Computed values

Ti2GaAl (Cmmm) (-1.5% biaxial strain in the (100) plane) was studied in DFT-PBEsol, where its a-axis lattice constant equals 5.634 Å, its length of lattice vector b equals 7.836 Å, its c-axis lattice parameter equals 2.757 Å, its density equals 5.251 g/cc, its mean nearest-neighbour distance equals 2.757 Å and its shortest Ga–neighbor distance in the first coordination shell equals 2.757 Å.

Within DFT-PBEsol, B2 CsBr ((110) biaxial strain, ε = -2.4%) is found to have an atomic volume of 37.1 Å^3/atom.

rhombohedral Sb (uniaxially strained by -2.25% along [1-100]) was studied in DFT (LDA), where its ΔE vs. the undeformed cell equals 3.175 meV atom⁻¹ and its σ_uniaxial (tensile > 0) equals -1.451 GPa.

Experimentally, MgZnO2 (alloy, P63mc) has a band gap of 4.5 eV (film). MgZnO2 (Pmn2_1, #31) (uniaxially strained by -1.6% along [001]) was studied in hybrid DFT (HSE06), where its theoretical direct gap Eg,dir equals 3.383 eV.

Within DFT (r2SCAN), ZnSc2S2Se2 (Cmm2, #35) (remark: doubtful: it includes the strain energy of another functional's geometry) is found to have an E_form of -1.50 eV per atom.

Within DFT-PBEsol, SnS2 (Fd-3m, #227) (uniaxially strained by +1.6% along [111]) is found to have an electron effective mass m* of 0.39 m₀.

Fe3CoNi8 (P2/m, #10) ((010) biaxial strain, ε = -1.5%) was studied in MEAM (force field), where its atomic volume equals 11.1 Å^3/atom.

In experiments on ThSi2 (phase not stated), the formation enthalpy is -42 kcal/mol (298 K). ThSi2 (I4/mmm) was studied in PET-OMat-S (machine-learned potential), where its E_form equals -0.27 eV per atom.

InGaAs2 (P3m1, #156) (biaxially strained by +1.5% in the (11-20) plane, cell otherwise fixed) was studied in PET-MAD-S 1.6 (machine-learned potential) (remark: without LO-TO splitting), where its ω_max(Γ) equals 232 cm⁻¹.

Within PET-MAD-S 1.6+D3(BJ) (machine-learned potential), CdPtBr6 (R-3m, #166) is found to have a C11 of 10.18 GPa, a C12 of 6.21 GPa, a C13 of 7.88 GPa, a C33 of 47.77 GPa and a C44 of 1.44 GPa.

MnFe2Co (C2/m) (-3.6% uniaxial strain along [100]) was studied in MEAM (force field), where its ΔE vs. the undeformed cell equals 10.91 meV atom⁻¹ and its σ_uniaxial (tensile > 0) equals -7.848 GPa.

Within vdW-DF-C09, GaAl2B3N6 (Cm) (+1.5% uniaxial strain along [010]) is found to have an electron effective mass m* of 0.56 m₀.

Within vdW-DF-C09, CdPbO2 (P4mm) (at 1 GPa) is found to have an atomic volume of 16.4 Å^3/atom.

CsCu2I3 (Cmcm, #63) ((010) biaxial strain, ε = +0.75%) was studied in DFT-PBE, where its electron effective mass m* equals 0.27 m₀.

TaO2F (P4_2/mmc, #131) ((100) biaxial strain, ε = -0.8%) was studied in DFT-PBEsol, where its c-axis lattice parameter equals 7.658 Å, its density equals 6.506 g/cc, its mean nearest-neighbour distance equals 1.940 Å, its shortest Ta–neighbor distance in the first coordination shell equals 1.914 Å, its longest Ta–neighbour distance in the first coordination sphere equals 1.975 Å and its strain along the (100) plane normal equals 0.099 %.

PbSn4S5 (I4/mmm, #139) was studied in PW91 (remark: doubtful: it includes the strain energy of another functional's geometry), where its E_form equals -0.44 eV per atom.

high quartz (SiO2) (biaxially strained by +1.6% in the (0001) plane, cell otherwise fixed) was studied in non-SCC DFTB (tight binding), where its lowest zone-centre optic mode frequency (negative when imaginary) equals 70.83 cm⁻¹.

In the lab, CuGaSe2 (I-42d) shows a volume of 21.76 Å³/atom (293 K, diffraction). CuGaSe2 (P3m1, #156) was studied in PET-OMat-S (machine-learned potential), where its atomic volume equals 22.9 Å^3/atom.

Within revPBE, Nb6ZnSn (Pm-3) (remark: doubtful: it includes the strain energy of another functional's geometry) is found to have an E_form of -0.02 eV per atom.

ZrTa2NbN4 (Cmmm, #65) (3 GPa) was studied in DFT-PBE, where its DOS within ~0.2 eV of EF equals 0.386 states/eV per atom.

Ga2CO (P3m1, #156) was studied in DFT-PBEsol, where its atomic volume equals 12.3 Å^3/atom.

Within Stillinger-Weber (force field), CdZnTeSe (I2_12_12_1, #24) is found to have an atomic volume of 28.0 Å^3/atom.

InAl5N6 (P3m1, #156) was studied in MACE-MPA-0+D3(BJ) (machine-learned potential), where its atomic volume equals 11.2 Å^3/atom.

Within DFT-PBE, TiO2-II (Pbcn) (+1.6% uniaxial strain along [001]) is found to have a longest Ti–neighbour distance in the first coordination sphere of 2.115 Å and a mean lateral strain ε_lat of -0.518 %.